At the r2SCAN level, Mn2La2O3S2 in No. 139 shows an atomic volume of 16.9 Å3/atom.
At the LC-ωPBE+SOC level, In2O3 (indium oxide) in No. 194 (at 2 GPa) shows an atomic volume of 12.9 Å3/atom. Measurements on In2O3 (R-3c) at ambient pressure find a volume of 12.61 Å³/atom (diffraction).
According to optB86b-vdW, Sn2Pb2S3Te in No. 47 has an atomic volume of 27.3 Å3/atom.
At the PBEsol level, intermetallic ScZrRh2 in No. 225 shows an atomic volume of 16.7 Å3/atom.
At the PBEsol level, Mg2SSe in No. 166 (-2% biaxial strain in the (0001) plane) shows an atomic volume of 18.2 Å3/atom.
According to HSE06, Fr4ZnSb2 in R-3m has an atomic volume of 56.1 Å3/atom.
At the r2SCAN+rVV10 level, intermetallic MoNi2 in No. 191 shows an atomic volume of 11.9 Å3/atom.
At the rVV10 level, CaThI6 (calcium thorium iodide) in No. 12 shows an atomic volume of 44.0 Å3/atom.
At the vdW-DF-cx level, ScGaAl in P4/nmm shows an atomic volume of 18.0 Å3/atom.
At the HSE06 level, intermetallic CdAg2Zn in No. 12 shows an atomic volume of 17.7 Å3/atom.
At the MACE-MPA-0 (machine-learned potential) level, intermetallic Mg4PdAu3Al2 in No. 5 shows an atomic volume of 18.8 Å3/atom.
At the r2SCAN level, AlInN2 (aluminum indium nitride) in No. 31 shows an atomic volume of 12.7 Å3/atom.